Simulation summary

Mg₆NPAs₂ [Fm3̄m] by AM05 (remark: doubtful: it includes the strain energy of another functional's geometry) -> formation energy -0.54 eV/atom
anatase hafnium dioxide [I4₁/amd], -1% [001] uniaxial strain by DFT-PBEsol -> energy relative to the unstrained cell 0.708 meV/atom, uniaxial stress, positive in tension -1.463 GPa
N₂SeS₂O₂ [C2/c], 1.5 GPa by PET-OMat-S+D3(BJ) (machine-learned potential) -> volume 15.4 Å³/atom
Cu₂MoTi₃ [P4/mmm] by SG4 -> volume 14.6 Å³/atom
AuLuSTe [R3̄m] by HISS -> theoretical smallest direct gap 0.884 eV
RhIrLa [Imma] by PBEsol+DMFT -> largest lasting moment of a d shell in the paramagnet 0.026 μB, largest instantaneous moment of a d shell 1.247 μB, mass enhancement of the quasiparticles 1.052
chalcopyrite copper gallium disulfide, (001) in-plane biaxial strain of +1.5%, no out-of-plane cell relaxation by hybrid DFT (HSE06) -> mean distance to the nearest neighbour 2.321 Å, shortest distance from S to its first shell of neighbours 2.309 Å, longest distance from S to its first shell of neighbours 2.357 Å
AgGaS2 [P3m1] by DFT-PBEsol -> volume 18.4 Å³/atom; vs experimental value: AgGaS2 (I-42d): volume 21.30 Å³/atom (diffraction)
Ag2SeS [Cm] by DFT (r2SCAN) -> volume 20.7 Å³/atom
CaMg₂BN₃ [P6₃/mmc] by DFT-PBEsol -> volume 14.2 Å³/atom
V2CuC [R3m], on the lattice of V2RhC by DFT (r2SCAN) -> phonon-limited resistivity at 300 K 61.9 μΩ cm
MoNbHfN₃ [P312] by r²SCAN+rVV10 -> density of states within about 0.4 eV of the Fermi level 0.219 states/eV per atom
BiRbTe₂ [R3̄m] by PET-OMat-S (machine-learned potential) -> formation energy -0.62 eV/atom
Re₂PbO₆ [P3̄1m] by DFT-PBEsol (remark: doubtful) -> formation energy -1.39 eV/atom
zinc cyanamide [I4̄2d] by hybrid DFT (HSE06) -> lowest optical phonon at the zone centre (negative if imaginary) 59.46 cm⁻¹
ZnAgAu₂ [P4/mmm], 6 GPa by HISS -> volume 15.9 Å³/atom
SnMo₂C [P6̄m2], with the lattice vectors of Mo₂GaC by PBEsol+DMFT -> largest lasting moment of a d shell in the paramagnet 0.123 μB, largest instantaneous moment of a d shell 1.739 μB, mass enhancement of the quasiparticles 1.106
Al3Ge [Pm-3m] by DFT-PBEsol (remark: without LO-TO splitting) -> highest zone-center phonon frequency 285 cm-1
IrTaSi [F4̄3m] by DFT-PBEsol (remark: doubtful) -> hole mass (harmonic mean over directions) 0.686 m_e
Cd5S4Te [R3m] by DFT (r2SCAN) -> formation energy -0.74 eV/atom
SrSbNO2 [Ima2] by DFT (r2SCAN) -> lattice constant a 8.245 Å, lattice constant b 5.648 Å, lattice constant c 5.642 Å, density 6.457 g/cm³, mean distance to the nearest neighbour 2.142 Å
LaPdMnGe2 [F222] by MACE-MPA-0 (machine-learned potential) -> volume 19.7 Å³/atom
Rb₃TeF [Pm3̄m], (001) in-plane biaxial strain of +3%, no out-of-plane cell relaxation by PET-OMAD-S (machine-learned potential) -> lowest optical phonon at the zone centre (negative if imaginary) 42.25 cm⁻¹
Ni₂GeO₆ [C2/m] by r²SCAN+rVV10 (remark: without LO-TO splitting) -> highest zone-center phonon frequency 671 cm-1